DFT results

crystal; space group; case; method; remark; result; expt.
SrTe; #194; at 6 GPa; HSE06; -; volume change -12.54 %; -
ordered In₀.₅Ga₁.₅SSe₂; #1; -; r2SCAN; -; calculated bandgap energy 1.61 eV; -
CuLaAl₂; #216; -; PBEsol; -; V/N 19.3 Å^3/atom; -
Ge₉C; #160; +1.6% uniaxial strain along [0001], other dimensions held; PBEsol; -; "near-Fermi-level density of states (DOS, window half-width ≈ 0.2 eV) 0.088 states/eV per atom; total energy per atom referenced to zero strain 2.793 meV atom⁻¹; axial stress under uniaxial loading (tensile positive) 2.636 GPa"; -
IrTaZr₂; #131; -; HSE06; -; E_f -0.48 eV atom⁻¹; -
Nb10SnPb; C2/m; -; r2SCAN; -; "D_calc 9.292 g/cm3; mean nearest-neighbour (NN) spacing 2.844 Å; a-axis lattice constant 9.301 Å; lattice constant b 6.979 Å; unit cell dimension c 7.291 Å; conventional unit-cell parameter β 108.6 °"; -
PbCdCu₂S₄; #121; -; PET-MAD-S 1.6 (machine-learned potential); -; lowest zone-center optical phonon frequency (negative if imaginary) 65.98 cm^-1; -
Cu₂Zr₈InMg; #139; -; r2SCAN+SOC; -; V/N 21.0 Å^3/atom; -
ordered Rb₀.₅K₀.₅NaSe₀.₂₅S₀.₇₅; #107; -; PBEsol; -; E_f -1.09 eV atom⁻¹; -
CuCdPt₂; #99; on the lattice of Pt2AuCu; r2SCAN; -; "near-Fermi-level density of states (DOS, window half-width ≈ 0.2 eV) 0.427 states/eV per atom; mean Fermi speed 7.737 10⁵ m/s; orientationally averaged unscreened plasma frequency 6.902 eV; intraband plasma frequency ω_p (E ∥ ab) 7.317 eV; Drude plasma energy ħω_p along the c axis 5.987 eV; direction-averaged ρλ 8.426 10⁻¹⁶ Ω m²"; -
L12 CuPd₃; -; -; rev-vdW-DF2; -; near-Fermi-level density of states (DOS, window half-width ≈ 0.2 eV) 1.035 states/eV per atom; -
ScErO₂; #166; -; MS-B86bl; -; V/N 17.0 Å^3/atom; -
W₃Nb₂Ta; #123; -; HISS+SOC; -; V/N 16.7 Å^3/atom; -
AuNbTiSc; #99; -; PET-OMat-S (machine-learned potential); -; V/N 18.6 Å^3/atom; -
ordered HgS₀.₅Se₀.₂₅Te₀.₂₅; #38; -; PBEsol; -; V/N 28.4 Å^3/atom; -
Cd₃Be₃SeTe₅; #156; -; vdW-DF2; -; V/N 30.4 Å^3/atom; -
InAgNa₂Se₂; #187; -; TM; -; E_f -0.42 eV atom⁻¹; -
Y2In2AlN5; R-3m; -; LDA; -; harmonic mean of the directional hole effective masses 0.622 m_e; -
reidite (ZrSiO₄); -; at 5 GPa; r2SCAN; -; total (electronic + ionic) dielectric constant 14.4; ZrSiO4 (zircon, I41/amd) at ambient pressure: static permittivity 12 (293 K)
BeCsBrCl₂; #9; -2.4% uniaxial strain along [100]; PBEsol; without LO-TO splitting; highest-frequency Γ mode without LO–TO splitting 606 cm^-1; -
Cu₂SiS₃; #36; -1% uniaxial strain along [100]; HSE06; -; calculated bandgap energy 2.46 eV; unstrained Cu2SiS3 (Cc): band gap 2.56 eV (powder)
ordered In₀.₇₅Ga₀.₂₅Sb₀.₂₅As₀.₇₅; #38; +1.2% biaxial strain in the (100) plane; PBEsol; -; "total energy per atom referenced to zero strain 2.544 meV atom⁻¹; mean in-plane stress σ_∥ (positive = tensile) 1.227 GPa"; -
wurtzite BeSe; -; -; r2SCAN; -; "a-axis lattice constant 3.643 Å; unit cell dimension c 6.011 Å; D_calc 4.229 g/cm3; mean nearest-neighbour (NN) spacing 2.236 Å; Se–neighbour distance averaged over the 4 closest atoms 2.239 Å"; BeSe (sphalerite, F-43m): density 4.315 g/cm³
GeSi10C; P3m1; -3% biaxial strain in the (0001) plane; LAK; -; "total energy per atom referenced to zero strain 26.23 meV atom⁻¹; mean in-plane stress σ_∥ (positive = tensile) -7.665 GPa"; -